- Sc2InGaN4 in P2/m, +1.6% biaxial strain in the (001) plane: r2SCAN strain energy 8.038 meV atom⁻¹, mean in-plane stress (negative in compression) 7.209 GPa
- ScCuIn in P63/mmc, No. 194: LDA cell volume per atom 17.4 Å^3/atom
- SrCd2O3 in Immm: LDA cell volume per atom 14.3 Å^3/atom
- 3R-MoSSe in R3m, No. 160, at 2 GPa: PET-OMat-S+D3(BJ) (machine-learned potential) cell volume per atom 17.8 Å^3/atom
- Sc3As2S in P-3m1, No. 164: LDA cell volume per atom 18.3 Å^3/atom
- PdCu4In in F-43m, No. 216: r2SCAN crystallographic density Dx 9.740 g/cc, average nearest-neighbour interatomic distance 2.565 Å, cell parameter a 6.870 Å, average of the 16 shortest interatomic distances from the Pd site 2.879 Å
- In3AlPSb3 in Amm2, No. 38, on the lattice of In3AlAsSb3: PET-MAD-S 1.6 (machine-learned potential) (remark: without LO-TO splitting) highest phonon wavenumber at q = 0 (without LO–TO splitting) 309 cm⁻¹
- La2O3 in R-3: PBEsol cell volume per atom 18.4 Å^3/atom [expt.: La2O3 (Ia-3): volume = 18.62 Å³/atom (diffraction)]
- Cu2HgPbS4 in I-42m, No. 121, at 1 GPa: HSE06 cell volume per atom 21.9 Å^3/atom
- Mo3AsP2 in P-62c, No. 190: PET-OMat-S (machine-learned potential) bulk modulus K 202 GPa
- MgTiCu4 in F-43m, No. 216: r2SCAN crystallographic density Dx 6.673 g/cc, average nearest-neighbour interatomic distance 2.570 Å, cell parameter a 6.874 Å, average of the 16 shortest interatomic distances from the Ti site 2.882 Å
- 2H-tungsten ditelluride in P63/mmc, No. 194: r²SCAN+rVV10 total-energy difference E − E_R3m -4.67 meV atom⁻¹
- C49 TiSi2 in Cmcm: r²SCAN+SOC density of states within about 0.2 eV of the Fermi energy 0.248 states/eV per atom
- Sc2ZrTiIn2 in P-3m1, No. 164: HISS magnetic moment 0.64 μB/atom
- CoTeI in Pmmn, No. 59: LDA density of states within about 0.2 eV of the Fermi energy 0.509 states/eV per atom, Hill-averaged shear modulus GH 24.51 GPa, VRH Young's modulus 59.87 GPa, ν_VRH 0.221
- BeZn4Se3Te2 in Imm2: r²SCAN+SOC cell volume per atom 23.8 Å^3/atom
- Y2AgGe in Amm2: PBEsol ν_VRH 0.276, polycrystalline longitudinal elastic wave velocity vl 4.556 km s⁻¹, transverse sound velocity vt of the polycrystalline aggregate 2.534 km s⁻¹, Debye temperature ΘD from the average sound velocity 294.1 K
- EuAg2Si2 in I4/mmm, No. 139: PBEsol+U density of states within about 0.2 eV of the Fermi energy 0.296 states/eV per atom, spin polarization around the Fermi energy 6.61 %, largest single-site spin moment (m_max) 6.691 Bohr magnetons
- Ga4Al4P3As5 in Cm, on the lattice of In4Al4P3As5: PBEsol softest optical mode frequency at q = 0 (negative if unstable) 59.70 cm⁻¹
- Hg4Se3Te in Amm2: r²SCAN+D3(BJ)-ATM cell volume per atom 30.6 Å^3/atom
- BaSrCu2Si2 in P-3m1, No. 164, on the lattice of BaCaCu2Si2: HSE06 density of states within about 0.2 eV of the Fermi energy 0.635 states/eV per atom
- CsInTe2 in I-4m2: TPSSh computed minimum direct band gap 1.414 eV
- Ge3Si2C3 in Fmm2, No. 42: vdW-DF2 ΔEf 0.37 eV per atom
- Y4Sn2N in I4/mmm, No. 139: HISS computed band gap 0.00 eV